B1 indium nitride | MACE-MPA-0 (machine-learned potential) (remark: without LO-TO splitting) | top zone-centre optical mode 212 1/cm; vs experiment: InN (F-43m): highest zone-centre phonon 457 cm⁻¹ (film, Raman scattering)
SiSn [R3m] | GGA-PBE | calculated band-gap energy 0.3 eV
FePt2Ni [P3m1] | DFT-LDA (remark: doubtful: it includes the strain energy of another functional's geometry) | formation energy 0.0 eV/atom
hexagonal MoSSe [#187], -1% uniaxial strain along [0001] | SevenNet-l3i5+D3(BJ) (machine-learned potential) | strain energy 0.321 meV per atom | applied uniaxial stress (σ > 0 for tension) -0.585 GPa
cubic cadmium selenide [#216] | SCAN | atomic volume 29 Å³/atom; vs experiment: CdSe (P63mc): volume 28.05 Å³/atom (diffraction)
cubic Fe2RuPb [#225] | r2SCAN meta-GGA | N(E) within ~0.2 eV of E_F 0.887 states/eV per atom | Fermi velocity averaged over the Fermi surface 3.479 10⁵ m/s | spin polarization P close to the Fermi level -55.40 % | highest spin moment of any atom 2.728 Bohr magnetons
InAlSb2 [R3m], +4.5% shear strain between [1-100] and [0001] | PET-OMat-S (machine-learned potential) | strain energy 3.914 meV per atom | τ_shear 0.831 GPa
monoclinic ordered Cd0.75Zn0.25Se [#4] | GGA-PBE | atomic volume 28 Å³/atom